Computed values

CeOs4P12 [Im-3]
functional: vdW-DF-cx
a-axis lattice constant: 8.074 Å
experiment: a = 8.063 Å (filled skutterudite, LaFe4P12 type)

Cr5Ge3 [I4/mcm]
functional: PBE
Cr spin moment: 1.30 μB

1T-TiSe2
functional: BEEF-vdW
stiffness matrix element C33: 9.9 GPa
stiffness matrix element C44: 4.0 GPa
stiffness matrix element C66: 37.0 GPa
experiment: C33 = 39 GPa, C44 = 14.3 GPa, C66 = 39 GPa (trigonal, single crystal, inelastic neutron scattering)

NiYGe3 [Cmmm]
functional: r²SCAN+rVV10
cohesive energy E_coh: 4.92 eV/atom

Al2MnO4 spinel
functional: BEEF-vdW
Mn spin moment: 3.94 μB
experiment: ordered moment = 3.7 μB (spinel, for Mn, neutron diffraction)

Th2S3 [Pnma]
functional: HSE06
average volume per atom: 23 Å³/atom
experiment: volume = 23.61 Å³/atom (diffraction)

GaLiS2 [Pna2_1]
functional: optB86b-vdW
formation energy: -1.1 eV/atom

IrS2 [Pnma]
functional: optB86b-vdW
formation energy: -0.5 eV/atom
experiment: formation enthalpy = -138 kJ/mol

C15 CaAl2 [Fd-3m]
functional: PBEsol
stiffness matrix element C33: 118 GPa
stiffness matrix element C44: 43.2 GPa
stiffness matrix element C66: 43.2 GPa

rock-salt RbCl
functional: PBE0
stiffness matrix element C33: 34.2 GPa
stiffness matrix element C44: 5.3 GPa
stiffness matrix element C66: 5.3 GPa
experiment: C44 = 4.7 GPa (single crystal, 300 K)

rock-salt LiBr
functional: r²SCAN+D4
a-axis lattice constant: 5.454 Å
experiment: a = 5.5 Å (rock-salt, powder X-ray diffraction)

buetschliite (K2CaC2O6)
functional: BEEF-vdW
stiffness matrix element C33: 46.8 GPa
stiffness matrix element C44: 12.7 GPa
stiffness matrix element C66: 38.2 GPa

Co3O4 [Fd-3m]
functional: HSE06+D3
remark: D3 may have made this false; the highest of several
LO phonon frequency at Γ: 760 1/cm

sphalerite-type CuF
functional: rVV10
a-axis lattice constant: 4.858 Å

ZnBi2B2O7 [Pba2]
functional: HSEsol
average volume per atom: 12 Å³/atom
experiment: volume = 12.13 Å³/atom (293 K, diffraction)

GdK3F6 [P2_1/c]
functional: PBE+D3
a-axis lattice constant: 6.369 Å
b-axis length: 6.632 Å
lattice parameter c: 10.995 Å
lattice parameter β: 124.27 degrees
experiment: a = 6.376, b = 6.592 Å (single crystal, single-crystal X-ray diffraction, on the paper's own axes)

rock-salt SrTe
functional: B3LYP
formation energy: -2.1 eV/atom

AgPdI3O9 [P-1]
functional: r²SCAN+rVV10, corrected for spin-orbit coupling
calculated lowest direct bandgap: 1.84 eV

hexagonal MnHoO3 [P6_3cm]
functional: r2SCAN
stiffness matrix element C33: 346 GPa
stiffness matrix element C44: 103 GPa
stiffness matrix element C66: 59.4 GPa

NaClO3 [P2_13]
functional: rVV10
average volume per atom: 14 Å³/atom
experiment: volume = 14.18 Å³/atom (diffraction)

Cu2CoSnS4 [I-42m]
functional: r²SCAN+rVV10
cohesive energy E_coh: 4.09 eV/atom

zircon-type LuPO4
functional: HSE06, Reuss's bound, as under hydrostatic pressure
bulk modulus K: 148 GPa
experiment: bulk modulus = 169.3 GPa (Hill average of elastic constants measured by Brillouin scattering)

InPd [Pm-3m]
functional: revTPSS
average volume per atom: 17 Å³/atom

CaZnOS [P63mc], on the r2SCAN structure
functional: HSE06 with spin-orbit coupling
calculated electronic band gap: 4.0 eV
experiment: band gap = 4.27 eV (powder, diffuse reflectance)